Simulation summary

Fe3CoNi4 [P4/mmm], on the lattice of Fe3CoPt4; PBEsol; electronic DOS in a window of about ±0.2 eV centered on the Fermi energy 1.020 states/eV per atom; spin polarisation in the vicinity of the Fermi level -64.08 %; max. atomic spin moment m<sub>s</sub> 2.883 μB
CaPdP [Pmc2<sub>1</sub>]; PBEsol; enthalpy of formation -1.06 eV atom⁻¹
CuAlSTe [Ama2]; rVV10 (remark: doubtful: it includes the strain energy of another functional's geometry); enthalpy of formation -0.51 eV atom⁻¹
Ni<sub>2</sub>CuSn [P4/mmm]; MS1; electronic DOS in a window of about ±0.2 eV centered on the Fermi energy 0.468 states/eV per atom; Fermi-surface average of v<sub>F</sub> 5.241 10⁵ m/s; relative energy E<sub>rel</sub> (reference: Fm-3m structure) 10.36 meV/atom
BaCaSn<sub>2</sub>O<sub>6</sub> [P4/mmm]; r²SCAN; enthalpy of formation -2.43 eV atom⁻¹
ZnSiO<sub>3</sub> (zinc metasilicate) [Ibam], -2% uniaxial strain along [001]; PET-OMat-S (machine-learned potential); strain energy per atom 3.049 meV/atom; applied uniaxial stress (σ > 0 for tension) -3.326 GPa
Hf<sub>4</sub>CN<sub>3</sub> [Cmmm]; revTPSS (remark: doubtful: it includes the strain energy of another functional's geometry); enthalpy of formation -1.73 eV atom⁻¹
Hg<sub>7</sub>Cu [Cmmm]; PBEsol; ρ<sub>calc</sub> 14.32 g/cm³; a 8.041 Å; b 14.62 Å; unit cell dimension c 2.895 Å; mean Hg-site bond distance (CN = 12) 3.159 Å
NaLaTi2O6 [P4/mmm], -1% biaxial strain in the (100) plane; r²SCAN; average volume per atom 11.5 Å³ per atom
La<sub>2</sub>SiO<sub>5</sub> (lanthanum oxyorthosilicate) [C2/c], -1.5% biaxial strain in the (001) plane; r²SCAN+SOC; harmonic mean of the directional hole effective masses 2.399 m₀; strain energy per atom 2.814 meV/atom; average in-plane stress (tensile positive) -1.794 GPa
NbRu4Al3 [Cmmm], +1.6% biaxial strain in the (100) plane; r²SCAN; a 5.968 Å; b 12.25 Å; unit cell dimension c 3.109 Å; ρ<sub>calc</sub> 8.447 g/cm³; mean distance to the closest neighbouring atom 2.630 Å; shortest bond length from Nb to its first coordination sphere 2.678 Å
Mg2LuSbO6 [R3]; SevenNet-0 (machine-learned potential); frequency of the lowest Γ-point optical mode (negative values denote imaginary frequencies) 145.1 1/cm
WNb<sub>2</sub>Ge<sub>2</sub>Si<sub>4</sub> [C2/m], +1% uniaxial strain along [001]; r²SCAN; longest W–X distance (X = first-shell neighbor) 2.759 Å; mean ε<sub>trans</sub> -0.208 %
BaPbBr [R-3m]; r²SCAN+D3(BJ); average volume per atom 37.4 Å³ per atom
MnHgCoF<sub>6</sub> [P4<sub>2</sub>nm]; PBE+U; max. atomic spin moment m<sub>s</sub> 4.690 μB
Zn<sub>6</sub>Te<sub>5</sub>Se [C2/m]; r²SCAN+SOC; electronic DOS in a window of about ±0.4 eV centered on the Fermi energy 0.359 states/eV per atom
Hg2Zn5S7 [I-4m2]; PBEsol; VRH shear modulus G 27.18 GPa; polycrystalline Young's modulus (Hill) 72.55 GPa; elastic tensor component C<sub>11</sub> 116.2 GPa; elastic tensor component C<sub>12</sub> 38.10 GPa; elastic tensor component C<sub>13</sub> 62.67 GPa
PdCo<sub>7</sub>Ge<sub>4</sub> [P-3m1]; PBEsol; enthalpy of formation -0.19 eV atom⁻¹
2H delafossite copper aluminum oxide; vdW-DF-C09 (remark: doubtful); harmonic mean of the directional hole effective masses 8.997 m₀ [measured: CuAlO2 (delafossite 3R, R-3m): hole mass 0.6 m_e (single crystal, in the basal plane, 300 K, ARPES)]
BeCd<sub>4</sub>Te<sub>5</sub> [I-4]; PBEsol; harmonic mean of the directional hole effective masses 0.197 m₀; VRH shear modulus G 17.42 GPa; polycrystalline Young's modulus (Hill) 46.23 GPa; elastic tensor component C<sub>11</sub> 63.21 GPa; elastic tensor component C<sub>12</sub> 32.37 GPa
HfVSnS6 [Cm]; rev-vdW-DF2; calculated bandgap energy 0.00 eV
Hf<sub>5</sub>Mn<sub>4</sub>Ru [P4/mmm]; N12; enthalpy of formation -0.35 eV atom⁻¹
Ta4MoRuC2N4 [Cm], +1.5% biaxial strain in the (001) plane, other dimensions held; LAK; electronic DOS in a window of about ±0.4 eV centered on the Fermi energy 0.394 states/eV per atom
Y4ZnPdAu2Al8 [Cm], +1.5% uniaxial strain along [001]; PET-OMat-S (machine-learned potential); average volume per atom 19.5 Å³ per atom
Ir<sub>3</sub>Fe<sub>3</sub>Pt [Cmcm]; r²SCAN; ρ<sub>calc</sub> 16.34 g/cm³; mean distance to the closest neighbouring atom 2.587 Å; a 3.853 Å; b 25.51 Å; unit cell dimension c 3.883 Å; mean Pt-site bond distance (CN = 12) 2.697 Å
BaNiPb<sub>3</sub> [I4mm]; PET-OMat-S (machine-learned potential); bulk modulus K 45 GPa
Rb<sub>2</sub>FeSe<sub>2</sub> [Ibam]; PBEsol; average volume per atom 30.7 Å³ per atom
Ti<sub>3</sub>Fe<sub>4</sub> [I4/mmm]; MACE-MPA-0 (machine-learned potential); frequency of the lowest Γ-point optical mode (negative values denote imaginary frequencies) 99.34 1/cm
ScAlO3 [P63/mmc]; MACE-MPA-0 (machine-learned potential); average volume per atom 11.3 Å³ per atom [measured: ScAlO3 (Pnma): volume 9.30 Å³/atom (293 K, diffraction)]
IrRhSi<sub>2</sub> [P2<sub>1</sub>/m], -0.5% biaxial strain in the (010) plane; r²SCAN (remark: doubtful: the average over energy may be far from the value at the Fermi level itself, and can even change the other way); electronic DOS in a window of about ±0.2 eV centered on the Fermi energy 0.334 states/eV per atom
NiCo<sub>3</sub> [P4/mmm]; r²SCAN; average volume per atom 10.9 Å³ per atom
NiAs-type scandium monotelluride [P6<sub>3</sub>/mmc], -0.5% biaxial strain in the (10-10) plane; PBEsol; reflectivity at 589 nm 29.02 %; index of refraction at 589 nm 2.238; extinction coefficient at 589 nm 1.458; index of refraction at 193 nm 1.746; extinction coefficient at 193 nm 2.273